When MgCd₂ZnTe₄ in #25 is calculated with PET-MAD-S 1.6 (machine-learned potential), the Voigt–Reuss–Hill shear modulus is 15.18 GPa, the isotropic Young's modulus in the Voigt–Reuss–Hill (VRH) scheme is 40.37 GPa, the Poisson's ratio ν_H in the Hill approximation is 0.329, the longitudinal wave velocity of the polycrystalline aggregate is 3.393 km/s, the v_t (polycrystal) is 1.711 km/s and the Debye temperature Θ_D from the average sound velocity is 178.1 K. We ran DFT-PBEsol on Hf2MnNi in Immm and found that its mean atomic volume is 15 Å3/atom. We ran DFT-r2SCAN on PtAg in #187 and found that its electronic DOS in a window of about ±0.2 eV centered on the Fermi energy is 0.382 states/eV per atom, its mean carrier speed at the Fermi energy is 9.195 10⁵ m/s, its intraband plasma frequency ω_p (isotropic average) is 7.182 eV, its Drude ħω_p (ab-plane component) is 7.829 eV, its Drude plasma energy ħω_p along the c axis is 5.670 eV and its direction-averaged ρλ is 8.675 10⁻¹⁶ Ω m². When K₂MgH₃F in #71 is calculated with DFT-r2SCAN, the CBM effective mass is 0.54 m0. When wurtzite SiC (+2.25% shear strain between [11-20] and [1-100]) is calculated with DFT-r2SCAN (remark: without LO-TO splitting), the highest Γ-point phonon frequency is 847 1/cm. Experimentally, unstrained SiC (3-layer polytype, F-43m) has a highest zone-centre phonon of 795 cm⁻¹ (Raman). We ran optPBE-vdW on BaSrIr₂Ge₆ in #38 and found that its electronic DOS in a window of about ±0.2 eV centered on the Fermi energy is 0.405 states/eV per atom. We ran PET-MAD-S 1.6 (machine-learned potential) on AlIn3N2PAs in P1 (-1% uniaxial strain along [001]) and found that its total energy per atom referenced to zero strain is 0.695 meV/atom and its uniaxial normal stress (compression negative) is -1.211 GPa. When ScZnPO in #166 is calculated with DFT-r2SCAN, the mean atomic volume is 15 Å3/atom. When Zr₂Nb₂VN₅ in #156 is calculated with PET-OMAD-S (machine-learned potential), the elastic stiffness coefficient c44 is 139.9 GPa, the Poisson's ratio ν_H in the Hill approximation is 0.250, the longitudinal wave velocity of the polycrystalline aggregate is 8.056 km/s, the v_t (polycrystal) is 4.654 km/s and the Debye temperature Θ_D from the average sound velocity is 697.3 K. When ordered Hf₀.₅Zr₁.₅Hg in #99 (on the lattice of HfZr3Pt2) is calculated with DFT-r2SCAN, the average nearest-neighbour interatomic distance is 2.930 Å and the mean bond length between the Hg site and its 8 nearest neighbours is 2.933 Å. We ran r2SCAN+rVV10 on Ni₃N in #182 (+2.4% biaxial strain in the (10-10) plane, other dimensions held) and found that its calculated band gap E_g is 0.0 eV. When NaAgF₆ in #148 (-1% uniaxial strain along [1-100]) is calculated with DFT-HSE06, the calculated lowest direct band-gap energy E_dir is 3.615 eV. We ran DFT-PBEsol on Au₂Pd₂In in #12 and found that its electronic DOS in a window of about ±0.2 eV centered on the Fermi energy is 0.373 states/eV per atom, its Voigt–Reuss–Hill shear modulus is 33.31 GPa, its isotropic Young's modulus in the Voigt–Reuss–Hill (VRH) scheme is 93.64 GPa, its direction-averaged ρλ is 9.145 10⁻¹⁶ Ω m², its Poisson's ratio ν_H in the Hill approximation is 0.405 and its longitudinal wave velocity of the polycrystalline aggregate is 3.793 km/s. We ran rVV10 on IBr in #63 (remark: doubtful: it relaxed to a cell whose proportions differ from the given one's by over 8%) and found that its mean atomic volume is 37 Å3/atom. When BiNbO₄ in #36 (+1.5% uniaxial strain along [010]) is calculated with DFT-PBEsol, the mean atomic volume is 14 Å3/atom. In experiments on unstrained BiNbO4 (P-1), the volume is 13.55 Å³/atom (diffraction). We ran vdW-DF3-opt1 on AgAuSe₂ in #12 and found that its calculated band gap E_g is 0.0 eV.